Computed values

Mg₂Pt₆B (space group P4/mmm), neutral Pt self-interstitial (Ptᵢ), 36-atom cell, from the pure elements | r²SCAN | formation energy E_f: 2.1 eV
Co2FeAl (space group Fm-3m), Ti substituting for Al, 1 in 8 | PBEsol+DMFT | maximum long-time d-shell magnetic moment in the paramagnetic phase: 2.589 μ_B | largest instantaneous d-shell magnetic moment: 2.787 μ_B
SrHgPb (space group Cmc21) | GGA-PBEsol | D(E) averaged from about 0.4 eV below to about 0.4 eV above E_F: 0.241 states/eV per atom
alpha-As₂Te₃ (space group C2/m) | DFT-LDA (remark: doubtful: it includes the strain energy of another functional's geometry) | formation enthalpy: 0.0 eV per atom [observed: formation enthalpy = -37.656 kJ/mol (298.15 K)]
BaNiF6 (space group R-3m), (11-20) surface, 11.0 Å film | GGA-PBEsol | E_vac − E_CBM: 7.2 eV
CoNiZn₂ (space group Fm3̄m), Li substituting for Ni (Li(Ni)), 1 in 8 | r²SCAN | D(E) averaged from about 0.4 eV below to about 0.4 eV above E_F: 0.652 states/eV per atom
Eu₂IrPt₃ (space group R3̄m) | MACE-MPA-0 (machine-learned potential) | arithmetic mean of the Voigt and Reuss shear moduli: 55.03 GPa | E_VRH: 145.4 GPa | highest phonon frequency at q = 0 for the cell used in the calculation: 181.2 1/cm | energy relative to the composition-weighted average of EuPt₂ and EuIr₂ in their Fd3̄m forms: 23.70 meV atom⁻¹ | ν_VRH: 0.321 | longitudinal wave velocity of the polycrystalline aggregate: 3.683 km s⁻¹
half-Heusler HfRhAs, neutral vacancy on the Hf sublattice (V(Hf)), 24-atom cell, from the pure elements | r2SCAN+rVV10 (remark: doubtful: it includes the strain energy of another functional's geometry) | formation energy E_f: 4.8 eV
Ta (space group Im-3m) | HSE12s | calculated bandgap energy: 0.0 eV [observed: band gap = 0 eV (a metal, no gap)]
MnAl₄ (space group I4/m), (110)-oriented surface, 8.8 Å film | DFT-LDA | total magnetic moment per atom: 0.4 μ_B/atom
Cd₂Hg₂S₃Te (space group Pm), neutral antisite Hg on the Te sublattice (Hg(Te)), 32-atom cell, from the pure elements | PET-OMat-S (machine-learned potential) | formation energy E_f: 1.1 eV
Hg₃Zn₂Te₅ (space group Imm2) | Stillinger-Weber (force field) (remark: without LO-TO splitting) | maximum zone-center phonon frequency (no LO-TO splitting): 259 1/cm